First-principles data

Compound	Symmetry	Case	Theory	Remark	Result	expt.
FeNiSiO₄	Pnma, No. 62	-	PBE+U	-	cell volume per atom 11.0 Å3/atom	-
Mg₂CdZn₂O₅	R3m, No. 160	+2% uniaxial strain along [11-20]	SevenNet-0+D3(BJ) (machine-learned potential)	-	cell volume per atom 13.0 Å3/atom	-
w-InN	-	-	DFT-LDA	-	lowest zone-centre optic mode frequency (negative when imaginary) 85.28 cm^-1	-
TaVMo2O11	R3m	-	PBE+D3(BJ)	-	cell volume per atom 14.9 Å3/atom	-
Ga₃AlO₆	Cm, No. 8	-	revPBE+D3(BJ)	-	theoretical energy band gap 2.57 eV	Al0.5Ga1.5O3 (alloy, monoclinic beta, C2/m): band gap = 5.15 eV (film, XPS energy loss onset)
InAgO	Cmme	-	DFT-LDA	-	cell volume per atom 17.1 Å3/atom	-
CdI2-type MgBr2	P-3m1	+0.5% biaxial strain in the (0001) plane	DFT-LDA	-	cell volume per atom 25.2 Å3/atom	-
CeB₃C₃	R3m, No. 160	-	DFT-LDA	-	maximum spin magnetic moment on a single atom 0.000 Bohr magnetons	-
cubic perovskite BaTiO₃	-	+2.25% shear strain between [110] and [001]	rigid-ion Morse (force field)	-	energy relative to the unstrained structure 2.644 meV/atom; shear stress 2.937 GPa	-
In₄GaAlN₆	Cm, No. 8	-2% uniaxial strain along [001]	revPBE	-	cell volume per atom 14.6 Å3/atom	-
Cr₃MnSi₄	R3, No. 146	-1.6% biaxial strain in the (0001) plane	DFT-LDA	doubtful	maximum spin magnetic moment on a single atom 0.135 Bohr magnetons	-
Al₄PAs₃	Pmm2, No. 25	+3% biaxial strain in the (001) plane, other dimensions held	GW (G0W0@PBE)	-	theoretical energy band gap 1.93 eV	-
Li₂NbAsO₆	R3, No. 146	-	HSE06@PBE	-	theoretical energy band gap 4.86 eV	-
NaFeP₂S₇	C2, No. 5	-	LAK	-	theoretical energy band gap 0.00 eV	-
Fe3SO6	R3	at 10 GPa	r²SCAN	-	density of states N(E) averaged over approximately E_F ± 0.2 eV 0.549 states/eV per atom; spin polarization around the Fermi energy -64.31 %; maximum spin magnetic moment on a single atom 3.845 Bohr magnetons	-
NaFeNbO₄	P4₃22, No. 95	-	r²SCAN	-	maximum spin magnetic moment on a single atom 3.620 Bohr magnetons	-
InGaAl₂N₄	I-4, No. 82	at 5 GPa	GGA-PBEsol	-	static dielectric constant ε_0 9.8	-
PbTiN₂	R-3m, No. 166	at 6 GPa	DFT-LDA	-	density of states N(E) averaged over approximately E_F ± 0.2 eV 0.128 states/eV per atom	-
CdB₂HfO₆	R-3, No. 148	+0.8% biaxial strain in the (0001) plane	optB88-vdW	-	theoretical energy band gap 4.00 eV	-
chalcopyrite AgGaTe₂	-	-	GGA-PBE	-	cell volume per atom 31.5 Å3/atom	volume = 29.51 Å³/atom (diffraction)
Ni6AlGe	P4/mmm	+2.4% shear strain between [001] and [110]	SevenNet-l3i5 (machine-learned potential)	-	energy relative to the unstrained structure 2.066 meV/atom; shear stress 2.442 GPa	-
Ga₂TeSe	Fmmm, No. 69	-1% biaxial strain in the (001) plane	GGA-PBEsol	-	theoretical energy band gap 0.00 eV	GaTe0.5Se0.5 (alloy, monoclinic, C2/m): band gap = 1.8 eV (nanostructure, photoluminescence)
PbAlS2F	P4/mmm	+6.75% shear strain between [001] and [100]	DFT-LDA	-	energy relative to the unstrained structure 13.24 meV/atom; shear stress 3.768 GPa	-
Ca₃In	Fm-3m, No. 225	+2% biaxial strain in the (001) plane	GGA-PBEsol	-	density of states N(E) averaged over approximately E_F ± 0.2 eV 0.708 states/eV per atom; average v_F 3.997 10⁵ m/s; energy relative to the unstrained structure 2.121 meV/atom; average in-plane stress (σ_xx + σ_yy)/2 (tensile > 0) 0.585 GPa	-
RuCo₃Si₄	R3, No. 146	+0.75% biaxial strain in the (0001) plane	GGA-PBE	-	magnetic moment 0.12 μB/atom	-
C54 TiSi2	Fddd	-2.4% uniaxial strain along [010]	GGA-PBE	-	cell volume per atom 13.9 Å3/atom	unstrained TiSi2 (Fddd): volume = 14.14 Å³/atom (diffraction)
vacancy-ordered double perovskite Cs₂TeI₆	-	-1% uniaxial strain along [111]	GGA-PBEsol	-	lattice parameter along the a axis 11.59 Å; ρ_calc 4.929 g/cm3; average nearest-neighbor distance 3.187 Å; shortest Te nearest-neighbour distance 2.932 Å; distance from Te to its farthest first-shell neighbor 2.932 Å; average strain perpendicular to the loading direction 0.240 %	unstrained Cs2TeI6 (K2PtCl6 type, Fm-3m): density = 4.83 g/cm³ (calculated from X-ray cell, X-ray powder diffraction); unstrained Cs2TeI6 (cubic, Fm-3m): a = 11.72 Å
Zr₂Ga	I4/mcm, No. 140	-	GGA-PBEsol	-	theoretical energy band gap 0.00 eV	band gap = 0 eV (C16, a metal, no gap)
SnO	Pmn2₁, No. 31	-1% uniaxial strain along [001]	PET-OMat-S+D3(BJ) (machine-learned potential)	-	energy relative to the unstrained structure 0.140 meV/atom; uniaxial stress σ (positive in tension) -0.215 GPa	-
PbVCSn	P3m1, No. 156	on the lattice of PbSiCSn	GGA-PBE	-	magnetic moment 0.34 μB/atom	-
CsLaNb2O7	P4/mmm	-	RPBE	-	hole conductivity effective mass (directional harmonic mean) 1.553 mₑ	-
W₂S₃Se	P3m1, No. 156	-	GLLB-SC	-	theoretical energy band gap 1.29 eV	-